Simulation summary

With MACE-MPA-0 (machine-learned potential), we obtain for CuSSeV (space group Pmm2, no. 25) a volume of 20 Å³ per atom.
With rigid-ion Morse (force field), we obtain for ordered Zr₀.₅Ti₀.₅O₂ (space group Cm, no. 8) (biaxial ε_∥ = +1.2%, (010) plane) a volume of 14 Å³ per atom.
Calculations on Fe₃Li₄NiO₈ (space group R3̄m, no. 166) (biaxial ε_∥ = -2.4%, (0001) plane) with PET-OMat-S (machine-learned potential) yield a volume of 9 Å³ per atom.
With DFT (PBE), we obtain for Fe₁₆Ge₇Pr₆ (space group Fm3̄m, no. 225) a volume of 17 Å³ per atom.
With PET-OMat-S (machine-learned potential), we obtain for AuBiInNi₃ (space group P3m1, no. 156) a volume of 16 Å³ per atom.
Calculations on GaLi₂ (space group Cmcm, no. 63) with PET-OMat-S (machine-learned potential) yield a volume of 16 Å³ per atom. Measurements on it find a volume of 15.83 Å³/atom (diffraction).
With MACE-MPA-0 (machine-learned potential), we obtain for BiMnO₂S (space group P4mm, no. 99) (remark: doubtful: it relaxed to a cell whose proportions differ from the given one's by over 8%) a volume of 16 Å³ per atom.
Calculations on ordered GaAs₀.₂₅Sb₀.₇₅ (space group P4̄3m, no. 215) with DFT (PBE) yield a volume of 28 Å³ per atom.
With DFT (PBEsol), we obtain for HfO₈SiZr₂ (space group Cm, no. 8) a volume of 13 Å³ per atom.
Calculations on ZrWC2 (space group P-6m2) (+2.4% biaxial strain in the (0001) plane) with r2SCAN meta-GGA yield a volume of 12 Å³ per atom.
With PBE+U, we obtain for O₈SiV₃ (space group I222, no. 23) a volume of 9 Å³ per atom.
With DFT (PBE), we obtain for rock-salt BrK a volume of 38 Å³ per atom. As measured, it has a volume of 35.94 Å³/atom (diffraction).